Task: estimate the DFT (r2SCAN) result for Co4B3 (C2/c).
Answer: density 7.72 g/cm3, signed distance to the hull of all other phases (positive above) 76 meV per atom, cohesive energy 5.52 eV/atom and Fermi-level density of states 0.23 per eV per atom

Task: estimate the DFT (r2SCAN) result for a dilute Ga solute in Hf1 N5 Ti5 (C2/m, monoclinic).
Answer: gallium heat of solution 3.24 eV, gallium solution energy E_sol at saturation 4.15 eV and ΔV_rel(Ga) 0.7 Å3

Task: estimate the DFT (r2SCAN) result for Ni2 Sn1 Ti1 (Fm-3m, cubic).
Answer: E_f -0.43 eV/atom
In the lab, it shows a formation enthalpy of -187 kJ/mol (298 K, direct reaction calorimetry).

Q: What does DFT (r2SCAN) give for the Fe4 Si7 Ta4 (211) surface (I4/mmm, tetragonal)?
A: The E_surf is 2.32 J/m^2.

Q: What does DFT (r2SCAN) give for Ni4 P2 Yb1 (P42/mnm, tetragonal)?
A: The shear modulus is 83 GPa and the elastic modulus (E) is 215 GPa.

Q: What does the study of adsorption in HSE06 (starting from r²SCAN's structures) give for the (102) surface of LaCuOTe (P4/nmm) (remark: at this coverage)?
A: The DFT-HSE06 adsorption energy of atomic hydrogen is 0.87 eV.

Q: What does DFT (r2SCAN) give for the Al8 Ni1 Sc2 (001) surface (P4/mmm, tetragonal) (spin polarisation off)?
A: The E_surf is 1.46 J/m^2.

Q: What does r²SCAN, from the Fermi surface give for Hf2NiAl8 (P4/mmm)?
A: The ⟨ħω_p⟩ is 4.68 eV.

Q: What does DFT (r2SCAN) give for the Mn3 Ni1 (20-21) surface (P63/mmc, hexagonal)?
A: The E_surf is 1.73 J/m^2.

Task: estimate the DFT (r2SCAN) result for Hf8 O48 Ru1 Ti15 (P1, triclinic).
Answer: theoretical bandgap 0.87 eV

Task: estimate the r²SCAN+rVV10 result for the (111) surface of EuPd3B (Pm-3m).
Answer: work function φ 3.95 eV

Q: What does the study of a defect (r²SCAN+rVV10, against HSE06's band edges) give for Ni on Al's site in Al2BiP (I-42d)?
A: The energy of formation of the defect with the Fermi energy at the gap centre, in the growth limit that favours it is 3.08 eV.